DFT results

Task: estimate the PBEsol result for the (001) surface of Sc4AsSe4 (space group I4/m) (10.8 Å film).
Answer: γ_surf 0.44 J m-2

Task: estimate the HSE06 result for Cr_Mg (4-fold site) in hexagonal BMg3N3 (1 in every 18 substituted).
Answer: calculated max. energy gap near E_F 1.888 eV, calculated energy gap between occupied and unoccupied states 1.888 eV, net spin magnetic moment per cell 4 μB and highest spin magnetic moment among all atomic sites 3.139 μB

Task: estimate the r2SCAN+SOC result for ordered SrAuP0.5As0.5(11-20) (space group P-6m2) (t_film = 11.0 Å) (remark: doubtful: it includes the strain energy of another functional's geometry).
Answer: γ_surf 0.86 J m-2

Q: What does PBEsol give for Fe5NiPdPt3(110) (space group P4mm) (t_film = 3.8 Å)?
A: The γ_surf is 2.40 J m-2.

Q: What does HSE06 give for Pb_Zn in wurtzite-derived N3PZn2 (1 in every 12 substituted)?
A: The calculated max. energy gap near E_F is 2.894 eV and the calculated energy gap between occupied and unoccupied states is 2.894 eV.
When undoped N3PZn2 (Cmc21) is measured, the band gap is 3.7 eV (powder, diffuse reflectance).

Q: What does MACE-MPA-0 (machine-learned potential) give for the (100) surface of In2Ga3P4As (space group Imm2) (6.0 Å film)?
A: The γ_surf is 0.62 J m-2.

Task: estimate the HSE06 result for AsBGa2P2 (space group I-4m2).
Answer: calculated energy gap 1.18 eV

Q: What does HISS give for a (010)-oriented film of GePtZr2 (ca. 8 Å thick, in the ordered crystal's own setting, outermost Pt sites occupied by Ag)?
A: The DOS near E_F (about ±0.2 eV) is 0.697 states/eV per atom.

Q: What does N12 give for V_S^0 in NpS (space group Pm-3m) (32-atom supercell, Np-rich conditions) (remark: doubtful: it includes the strain energy of another functional's geometry)?
A: The E_f is 1.68 eV.

Task: estimate the HSE06 result for V_Be^0 in BeS2Se2Zn3 (space group Cmm2) (32-atom simulation cell) (remark: doubtful).
Answer: net spin magnetic moment per cell 0.250 μB and highest spin magnetic moment among all atomic sites 0.035 μB

Task: estimate the HSE06 result for a (001) film of Ta2Pt4Ni3 (about 8 Å thick (on the ordered crystal's own axes)).
Answer: DOS near E_F (about ±0.2 eV) 0.647 states/eV per atom

Q: What does r²SCAN give for Zr6FeGaSn (space group P-6) (remark: doubtful: the average over energy may be far from the value at the Fermi level itself, and can even change the other way)?
A: The DOS near E_F (about ±0.4 eV) is 0.980 states/eV per atom.

Task: estimate the PET-MAD-S 1.6+D3(BJ) (machine-learned potential) result for F4InK3 (space group R3m).
Answer: K_0 30 GPa

Q: What does WC give for Bi_Sn (6-fold site) in a sheet of O3Sn2 (1 in every 12 substituted)?
A: The net spin magnetic moment per cell is 1.002 μB and the highest spin magnetic moment among all atomic sites is 0.119 μB.

Q: What does LDA give for a (10-10)-oriented film of RuSiZn2 (ca. 10 Å thick, in the ordered crystal's own setting, outermost Ru sites occupied by Fe)?
A: The net magnetic moment μ is 0.12 μB/atom.

Q: What does PBEsol give for V_Si^0 (next to 1 Mo, 2 Ru and 6 Zr) in MoRu2Si3Zr3 (space group Cm) (27-atom simulation cell)?
A: The DOS near E_F (about ±0.4 eV) is 0.564 states/eV per atom.

Task: estimate the r2SCAN-L result for ordered Sc2Mg0.5Zn0.5Ga (space group P4/mmm) (remark: doubtful: it includes the strain energy of another functional's geometry).
Answer: enthalpy of mixing ΔH_mix from the Fm-3m end members Sc2ZnGa and Sc2MgGa -1.481 meV per atom

Q: What does PBEsol give for Bi6Ce2LaSn3 (space group C2/m)?
A: The calculated energy gap is 0.00 eV.

Task: estimate the MS1 result for Se_S (next to 2 Hf and 1 Zr) in HfS3Te3Zr2 (space group P1) (1 in every 12 substituted).
Answer: DOS near E_F (about ±0.4 eV) 0.178 states/eV per atom

Q: What does HISS+SOC give for BrCsI2(010) (space group Pnma) (t_film = 13.1 Å) (remark: doubtful: it includes the strain energy of another functional's geometry)?
A: The γ_surf is 0.05 J m-2.

Task: estimate the r2SCAN-L result for CuRh3 (space group P-6m2) (remark: doubtful: it includes the strain energy of another functional's geometry).
Answer: ΔE_f 0.07 eV/atom

Task: estimate the mTASK result for rhombohedral CNi3.
Answer: DOS near E_F (about ±0.4 eV) 0.534 states/eV per atom

Task: estimate the SevenNet-0 (machine-learned potential) result for MnO4Sb (space group P2/c).
Answer: max. Γ phonon freq. (computed cell) 623.4 cm⁻¹

Task: estimate the LDA result for V_In^0 (site 1 of 7) in As3In7P4 (space group Cm) (42-atom simulation cell) (remark: doubtful).
Answer: net spin magnetic moment per cell 0.137 μB and highest spin magnetic moment among all atomic sites 0.014 μB

Task: estimate the PBEsol result for Nb_Ti (8-fold site) in Cs4S14Ti3 (space group C2/c) (1 in every 6 substituted).
Answer: net spin magnetic moment per cell 1 μB and highest spin magnetic moment among all atomic sites 0.312 μB

Task: estimate the PBEsol result for AsCZr3(110) (space group Cmcm) (t_film = 6.6 Å).
Answer: γ_surf 2.39 J m-2

Q: What does PBEsol give for AuBiSr(110) (space group F-43m) (t_film = 7.5 Å)?
A: The γ_surf is 0.64 J m-2.

Q: What does r²SCAN give for the (100) surface of TiSiC2 (space group P-4m2) (14.3 Å film)?
A: The γ_surf is 2.11 J m-2.

Task: estimate the LDA result for the (110) surface of K2NiF6 (space group Fm-3m) (11.4 Å film).
Answer: IP 7.95 eV

Task: estimate the PBEsol result for a (10-10)-oriented film of CuRh3Ti2 (around 7 Å thick, {211} surface in the parent cubic setting, substitutional Ag on the outermost Cu sites).
Answer: average nearest-neighbour interatomic distance 2.504 angstrom, z_max − z_min of the atomic positions 6.680 angstrom and substituent–host nearest-neighbor distance in the film 2.717 angstrom

Task: estimate the PBEsol result for Hf2PdSi2(100) (space group Immm) (t_film = 5.7 Å).
Answer: DOS near E_F (about ±0.2 eV) 0.649 states/eV per atom

Q: What does HSE06 give for Al3Ti2(100) (space group I4/mmm) (t_film = 7.0 Å)?
A: The electron work function is 3.51 eV.